DFT results

Formula  Symmetry  lab value  Method  Result
triclinic Hg4CdO5  P1  -  HSE06+D3  theoretical least direct gap 2.43 eV; density 10.66 g/cm³; energy above competing phases 12 meV/atom
monoclinic gadolinium disulfide (GdS2)  P2_1/c  -  DFT (PBE)  theoretical least direct gap 0.84 eV
NaLi2Zn3P3  R3m  -  HSE06 hybrid DFT  theoretical least direct gap 2.04 eV
cotunnite (lead chloride)  Pnma  band gap 4.88 eV (orthorhombic, 298 K), density 5.85 g/cm³ (cotunnite)  HSEsol  theoretical least direct gap 4.89 eV; density 5.97 g/cm³; energy above competing phases -673 meV/atom
cubic YbLu2O4  Fd-3m  -  r²SCANh  theoretical least direct gap 1.30 eV; theoretical band gap with spin-orbit coupling 0.99 eV; density 9.32 g/cm³; energy above competing phases 18 meV/atom
rhombohedral KRhO2  R-3m  -  HSE06 hybrid DFT  theoretical least direct gap 3.55 eV
Na2Ni3RuO8  C2/m  -  r²SCAN+U  theoretical least direct gap 0.27 eV
orthorhombic barium orthotitanate (Ba2TiO4)  Ama2  -  HSE06 hybrid DFT  theoretical least direct gap 5.18 eV
orthorhombic CsCoScSe3  Cmcm  -  HSE06 hybrid DFT  theoretical least direct gap 2.11 eV
monoclinic CaFe2PtO6  C2/c  -  HSE06 hybrid DFT  theoretical least direct gap 3.14 eV; density 5.96 g/cm³
monoclinic potassium magnesium carbonate (K2Mg(CO3)2)  Cm  K2Mg(CO3)2 (amorphous): density 2.39 g/cm³ (glass)  PBE0  theoretical least direct gap 6.79 eV; density 2.50 g/cm³
orthorhombic CsBeF3  Cmc2_1  -  r²SCAN0  theoretical least direct gap 10.22 eV; density 3.64 g/cm³; energy above competing phases -2 meV/atom
cubic copper aluminum disulfide (CuAlS2)  F-43m  CuAlS2 (I-42d): band gap 3.35 eV  HSE06 hybrid DFT  theoretical least direct gap 0.41 eV
hexagonal LiBaBi  P6_3/mmc  -  HSE06 hybrid DFT  theoretical least direct gap 1.15 eV
double perovskite Ba2YbTaO6  -  -  HSE06 hybrid DFT  theoretical least direct gap 5.02 eV
rhombohedral NaCuNiF6  R3  -  HSE06 hybrid DFT  theoretical least direct gap 2.87 eV; density 3.95 g/cm³
triclinic K2Co(CO3)2  P-1  -  r²SCAN+rVV10  theoretical least direct gap 1.62 eV
rhombohedral TlCrS2  R-3m  -  HSE06 hybrid DFT  theoretical least direct gap 1.71 eV; density 6.40 g/cm³
RbAgF4  P42/m  -  PBE0  theoretical least direct gap 5.19 eV; density 2.55 g/cm³; energy above competing phases 50 meV/atom
Sc2S3-type lutetium(III) selenide  -  -  HSE06 hybrid DFT  theoretical least direct gap 1.99 eV
orthorhombic AcO(NO3)  Pmmn  -  r²SCANh  theoretical least direct gap 3.83 eV; density 6.08 g/cm³; energy above competing phases -51 meV/atom
tetragonal Cs4PtCl2  I4/mmm  -  HSE06 hybrid DFT  theoretical least direct gap 2.77 eV
HfTi2O6  P-31m  -  r²SCANh  theoretical least direct gap 4.26 eV; density 6.28 g/cm³; energy above competing phases 37 meV/atom
tetragonal lithium arsenate (Li3AsO4)  I-42m  -  HSE06 hybrid DFT  theoretical least direct gap 6.67 eV